Calculated properties

WSe3 [P-421m]; PET-MAD-S 1.6 (machine-learned potential) (remark: doubtful; without LO-TO splitting); highest optical phonon frequency at Γ: 357 cm^-1
intermetallic PtAg$_3$ [Pm-3m, cubic]; PBE (remark: without LO-TO splitting); highest optical phonon frequency at Γ: 170 cm^-1
rock-salt ZrN; r2SCAN (remark: without LO-TO splitting); highest optical phonon frequency at Γ: 488 cm^-1
cesium indium bismuth fluoride Cs$_2$InBiF$_6$ [Fm-3m, cubic]; PBEsol (remark: without LO-TO splitting); highest optical phonon frequency at Γ: 419 cm^-1
K3TaO8 [I-42m], +0.75% biaxial strain in the (001) plane; r²SCAN+D3(BJ)-ATM (remark: without LO-TO splitting); highest optical phonon frequency at Γ: 905 cm^-1 [experiment: unstrained K3TaO8 (I-42m): highest zone-centre phonon = 833 cm⁻¹ (powder, room-temperature Raman)]
ReO3-type WO$_3$, +1% biaxial strain in the (001) plane; PBE (remark: without LO-TO splitting); highest optical phonon frequency at Γ: 565 cm^-1
Ga$_3$InTeSe$_3$ [P3m1, trigonal]; MACE-MPA-0+D3(BJ) (machine-learned potential) (remark: without LO-TO splitting); highest optical phonon frequency at Γ: 278 cm^-1
intermetallic RhCuAl [Fmmm, orthorhombic]; MACE-MPA-0 (machine-learned potential) (remark: without LO-TO splitting); highest optical phonon frequency at Γ: 347 cm^-1
1T-NbSe$_2$, -1.5% biaxial strain in the (0001) plane, other dimensions held; GFN1-xTB (tight binding) (remark: without LO-TO splitting); highest optical phonon frequency at Γ: 288 cm^-1
vanadium fluoride V$_2$F [Fmmm, orthorhombic], on the lattice of Ta2F; PET-MAD-S 1.6 (machine-learned potential) (remark: without LO-TO splitting); highest optical phonon frequency at Γ: 180 cm^-1
scandium lutetium aluminum oxide Sc$_2$LuAlO$_6$ [P-6m2, hexagonal]; MACE-MPA-0 (machine-learned potential) (remark: without LO-TO splitting); highest optical phonon frequency at Γ: 763 cm^-1
LiAg2 [P2/m], +1.5% uniaxial strain along [010], other dimensions held; LDA (remark: without LO-TO splitting); highest optical phonon frequency at Γ: 373 cm^-1
tin germanide SnGe [Fmmm, orthorhombic], +2.25% shear strain between [010] and [100]; PET-OMAD-S (machine-learned potential) (remark: without LO-TO splitting); highest optical phonon frequency at Γ: 203 cm^-1
Al3In [Pm-3m], +0.75% biaxial strain in the (111) plane; MACE-MPA-0 (machine-learned potential) (remark: without LO-TO splitting); highest optical phonon frequency at Γ: 219 cm^-1
Al$_4$SbP$_3$ [P-43m, cubic], -1% uniaxial strain along [001]; AM05 (remark: without LO-TO splitting); highest optical phonon frequency at Γ: 405 cm^-1
willemite-II Si$_3$N$_4$; PBE (remark: without LO-TO splitting); highest optical phonon frequency at Γ: 906 cm^-1 [experiment: Si3N4 (beta, P63/m): highest zone-centre phonon = 1045 cm⁻¹ (ceramic, 300 K, micro-Raman)]
intermetallic ScAg$_2$ [I4/mmm, tetragonal], +1.5% uniaxial strain along [110], other dimensions held; PBE (remark: without LO-TO splitting); highest optical phonon frequency at Γ: 199 cm^-1
B2 AlRu; SCAN (remark: without LO-TO splitting); highest optical phonon frequency at Γ: 338 cm^-1
TaNbMoP3 [P3m1]; PET-OMat-S (machine-learned potential) (remark: without LO-TO splitting); highest optical phonon frequency at Γ: 412 cm^-1
C15 BiAu$_2$; MACE-MPA-0 (machine-learned potential) (remark: without LO-TO splitting); highest optical phonon frequency at Γ: 156 cm^-1
intermetallic ZnAl [R-3m, rhombohedral], +1% biaxial strain in the (0001) plane; PBE (remark: without LO-TO splitting); highest optical phonon frequency at Γ: 272 cm^-1
hcp Ni [P63/mmc], -2.4% biaxial strain in the (11-20) plane; r2SCAN (remark: without LO-TO splitting); highest optical phonon frequency at Γ: 301 cm^-1
MnNi2 [P-3m1]; PET-OMat-S (machine-learned potential) (remark: without LO-TO splitting); highest optical phonon frequency at Γ: 284 cm^-1
wurtzite BP [P6$_3$mc, hexagonal], +3% uniaxial strain along [11-20]; PBE (remark: without LO-TO splitting); highest optical phonon frequency at Γ: 786 cm^-1 [experiment: unstrained BP (zinc blende, F-43m): highest zone-centre phonon = 794 cm⁻¹ (300 K, Raman scattering)]